Simulation summary

formula; space group; case; functional; remark; result; experimental value
intermetallic NiAl3; Cmcm; -; r²SCAN; -; cell volume per atom 14 Å³/atom; -
Cs2SeI4; I4/mmm; biaxially strained by +2.4% in the (001) plane; r²SCAN+D3(BJ); -; calculated minimum direct band gap 1.820 eV; -
Sn5GeSi3C3; P31m; -; r²SCAN; -; cell volume per atom 21 Å³/atom; -
calcium gold boride (CaAuB); P-6m2; -; r²SCAN; -; cell volume per atom 18 Å³/atom; -
intermetallic HfCu3; Pm-3m; -; r²SCAN; without LO-TO splitting; maximum zone-center phonon frequency (no LO-TO splitting) 179 cm^-1; -
LaNaS2; R3m; -; vdW-DF2; -; ΔEf -2.1 eV per atom; -
CaGeS2; Pm; on the lattice of CaGeSe2; evGW0@PBEsol; -; calculated minimum direct band gap 1.381 eV; -
LaSbO4; I41/a; -; rMS-RPBEl; doubtful; direction-averaged hole mass mh (harmonic mean) 1.482 m₀; -
FrCsAgInCl6; F-43m; -; PBEsol; doubtful; static relative permittivity 10; -
Ag2HgSiS2Se2; Fmm2; -; SCAN; -; effective mass of electrons 0.11 m₀; -
SiC; Imm2; -; PET-OMat-S+D3(BJ) (machine-learned potential); -; cell volume per atom 11 Å³/atom; SiC (R3m): volume 10.33 Å³/atom (diffraction)
ordered Cs0.5Na0.5MgSb0.25As0.75; I4mm; biaxially strained by -1.2% in the (001) plane; LDA; -; calculated band gap 0.7 eV; -
HfZr3V4Ge4; I4mm; -; PBEsol; -; minimum optical phonon frequency ω_min at the Γ point (imaginary modes negative) 107.0 cm^-1; -
Al6P2AsSb3; P3m1; -; optB88-vdW; doubtful: the gap is so narrow that the bands may be inverted; effective mass of electrons 0.24 m₀; -
CaCdPH; P6_3mc; -; PBEsol+D3(BJ)-ATM; -; "direction-averaged hole mass mh (harmonic mean) 0.570 m₀; Voigt–Reuss–Hill shear modulus 41.34 GPa; Hill Young's modulus EH 101.3 GPa; elastic stiffness constant C11 124.9 GPa; elastic stiffness constant C12 40.50 GPa"; -
orthorhombic Cu2GeSe3; -; biaxially strained by -0.5% in the (010) plane; r²SCAN+SOC; -; density of states within about 0.2 eV of the Fermi energy 0.119 states/eV per atom; -
intermetallic Ti6PdIn; Pm-3; -; SCAN+rVV10; -; cell volume per atom 17 Å³/atom; -
ordered Cd0.8Zn0.2S0.8Se0.2; R3m; -; rev-vdW-DF2; -; effective mass of electrons 0.10 m₀; -
Y2Ir2In; Immm; -1.5% biaxial strain in the (100) plane; r²SCAN; -; minimum optical phonon frequency ω_min at the Γ point (imaginary modes negative) 76.50 cm^-1; -
lithium beryllium phosphide (LiBeP); R-3m; -; r²SCAN; -; "average lattice thermal conductivity at 300 K 15.24 W/(m K); κL (⊥ c, 300 K) 18.38 W/(m K); lattice thermal conductivity κL along c at 300 K 8.954 W/(m K); lattice thermal conductivity (κxx + κyy + κzz)/3 at 300 K with one isotope per element 15.48 W/(m K)"; -
KSnS3; P-1; -; PBEsol; -; effective mass of electrons 0.64 m₀; -
SrCa2TeSe2; Cm; -; r²SCAN; -; "direction-averaged hole mass mh (harmonic mean) 0.428 m₀; enthalpy of mixing ΔH_mix from the P-3m1 end members SrCa2Te3 and SrCa2Se3 25.32 meV/atom"; -
Au4Al3; I4/mmm; -; PET-OMat-S (machine-learned potential); without LO-TO splitting; maximum zone-center phonon frequency (no LO-TO splitting) 336 cm^-1; -
yttrium zinc phosphide (YZnP); P-6m2; constrained to the YCuP lattice; optPBE-vdW; -; "density of states within about 0.2 eV of the Fermi energy 0.121 states/eV per atom; ⟨ρλ⟩ (orientational average) 79.25 10⁻¹⁶ Ω m²; ρ0λ within the basal plane 76.46 10⁻¹⁶ Ω m²"; -
rubidium yttrium hydride (Rb2YH5); I4mm; -; HISS; without LO-TO splitting; maximum zone-center phonon frequency (no LO-TO splitting) 1364 cm^-1; -
intermetallic Ta5Pt; C2/m; biaxially strained by +1.5% in the (100) plane; PBEsol; -; "density of states within about 0.2 eV of the Fermi energy 0.689 states/eV per atom; energy relative to the unstrained structure 7.114 meV/atom; mean in-plane normal stress in the tension-positive convention 4.291 GPa"; -
PdCoO2 delafossite; -; -; r²SCAN; -; cell volume per atom 10 Å³/atom; -
Mg2Zn4S2TeSe3; C2; -; r²SCAN; -; "cell parameter a 5.748 Å; unit cell dimension b 17.20 Å; c lattice constant 5.746 Å; density ρ 4.319 g cm⁻³; ⟨dNN⟩ 2.449 Å; angle β between the conventional lattice vectors a and c 90.24 °"; -
intermetallic GaAg3; Pm-3m; -; rVV10; -; minimum optical phonon frequency ω_min at the Γ point (imaginary modes negative) 80.35 cm^-1; -
calcium tin sulfide (CaSn2S3); I4/mmm; -; PBEsol; -; "elastic stiffness constant C44 17.49 GPa; Poisson's ratio (Hill) 0.274; polycrystalline longitudinal sound velocity 4.859 km s⁻¹; transverse wave speed cT in a polycrystalline solid 2.709 km s⁻¹; elastic Debye temperature θD 313.9 K; 50th-percentile optical transition energy 1.875 eV"; -
ZrRh2Cu; P4/mmm; -; RPA@r²SCAN; -; ΔEf -0.6 eV per atom; -
MgGeSe3; R-3; -; revTPSS; doubtful: it includes the strain energy of another functional's geometry; ΔEf -0.6 eV per atom; -